Simulation summary

crystal; symmetry; system; theory; remark; result; experiment
tetragonal CdCu2O4Si; P4mm; -; rVV10; -; volume 11.4 Å³/atom; -
ReMoS2Se2; P3m1; -; PBE; -; density of states within about 0.2 eV of the Fermi level 0.472 states/eV per atom; -
CuAgGeO3; Pmm2; -; PBE; -; "density 5.995 g/cm³; mean distance to the nearest neighbour 1.926 Å; lattice constant a 3.067 Å; lattice constant b 11.43 Å; lattice constant c 4.615 Å; mean distance from the Cu site to its 3 nearest neighbours 2.011 Å"; -
orthorhombic Co8Fe2MnNi; Cmm2; -3.6% biaxial strain in the (001) plane, other dimensions held; PBE; -; calculated band gap 0.00 eV; -
orthorhombic Ag3Pt3Si2; Pmmm; -; MACE-MPA-0 (machine-learned potential); -; formation energy -0.07 eV/atom; -
Bi2S3; -; atomically thin sheet; PBEsol; -; lowest optical phonon at the zone centre (negative if imaginary) 42.36 cm⁻¹; -
hexagonal BCo4Y; P6/mmm; -; r2SCAN; doubtful; volume 12.2 Å³/atom; volume = 12.54 Å³/atom (diffraction)
orthorhombic BaO6SrTi2; Amm2; +1% biaxial strain in the (001) plane; PBEsol; -; "mean electronic relative permittivity 6.198; long-wavelength refractive index (mean over directions) 2.490"; Ba0.5Sr0.5TiO3 (alloy, Pm-3m): electronic permittivity = 5.48 (298 K, square of refractive index, film deposited at 50% OMR, refractive index squared), refractive index = 2.37 (film, at 600 nm, 298 K)
cubic GeLi3; Fm-3m; on the lattice of Li3Pb; PBEsol; -; calculated band gap 0.00 eV; -
MgTa2O6; P42/mnm; at 12 GPa; PBEsol; -; electron effective mass 1.30 m_e; -
orthorhombic AlRhRu; Pmmm; -; PBEsol; -; magnetic moment 0.17 μB/atom; -
cubic Laves phase LuAl2; Fd-3m; -; r2SCAN; -; lowest optical phonon at the zone centre (negative if imaginary) 126.3 cm⁻¹; -